Simulation summary

crystal  symmetry  case  theory  remark  magnetic moment [Bohr magnetons per atom]  experiment
iron dicarbide  Pnnm, No. 58  fixed FeN2 cell  r2SCAN  doubtful: it relaxed to a cell whose proportions differ from the given one's by over 8%  0.65  -
InNiVBr6  P312, No. 149  -  optB86b-vdW  not the ground state  0.44  -
La2GdPb9  P-3m1, No. 164  -  r2SCAN  -  0.59  -
CaTiZnGa  F-43m, No. 216  fixed CaScZnGa cell  r²SCAN+SOC  -  0.35  -
NaFeI4  I-4, No. 82  -  HSE06  not the ground state  0.83  -
TmBi2O4Br  P4/mmm, No. 123  -1.5% (001) biaxial strain  PBEsol+U  doubtful: the run may have ended in a false, metastable or unconverged electronic or spin state  0.25  -
M'-type gadolinium tantalate  -  applied [010]–[100] shear of +3%  PBEsol  -  1.17  unstrained GdTaO4 (C2/c): saturation moment per atom = 1.147 μB (powder, saturating magnetisation at 2 K and 9 T)
RhPd  P-6m2, No. 187  fixed PtPd cell  HSE12  -  1.00  -